crystal, symmetry, theory, remark, result, expt.
rocksalt RbF, -, r2SCAN+rVV10, -, shear elastic modulus 15 GPa; elastic modulus 38 GPa, "shear modulus 12.7 GPa (single crystal, Voigt-Reuss-Hill average of single-crystal constants), Young's modulus 33.35 GPa (NaCl structure, polycrystal, 298 K, Voigt-Reuss-Hill average of single-crystal constants, from single-crystal elastic constants)"
LiHoSn₂Te₄, "Cmmm, #65", DFT-r2SCAN, -, ρ 6.18 g/cm^3; ΔE vs. competing phases 13 meV atom⁻¹, -
CaWO4, P2/c, DFT-r2SCAN, -, E_form -2.84 eV/atom, "CaWO4 (I41/a): formation enthalpy -1645.2 kJ/mol (single crystal, 298 K)"
Mo3Co2Au3, P2/m, DFT-r2SCAN, -, net spin moment 0.00 μ_B/atom, -
WAl₁₂, "Im3̄, #204", DFT-PBEsol, -, net spin moment 0.00 μ_B/atom, -
CsScHf₃Se₈, "P3̄m1, #164", r2SCAN+rVV10, -, ρ 5.07 g/cm^3; atomisation energy per atom 5.25 eV/atom, -
Zr5Ta4C5N4, R-3m, DFT-r2SCAN, -, ρ 10.18 g/cm^3; ΔE vs. competing phases 79 meV atom⁻¹; atomisation energy per atom 7.75 eV/atom; DOS at the Fermi level 0.25 per eV per atom, -
Ag₃InF₆, "P4₂/mcm, #132", r2SCAN+rVV10, -, E_form -1.80 eV/atom, -
Ni8C, C2/m, DFT-PBEsol, -, E_form 0.09 eV/atom, -
(101̄0)-oriented LuBi₃O₆ surface, "R3̄, #148", DFT-r2SCAN, a learned potential puts a cut that couldn't be used 0.12 J/m² lower, electron affinity (semilocal DFT) 2.13 eV; depth of the valence band maximum below the vacuum level in semilocal DFT 5.03 eV, -
(112̄2)-oriented Zr₁₁NbSn₆ surface, "P3̄1m, #162", DFT-r2SCAN, -, vacuum work function 3.96 eV, -
La₃AgSiSe₇, "P6₃, #173", r2SCAN+rVV10, -, calculated min. direct gap 2.06 eV, -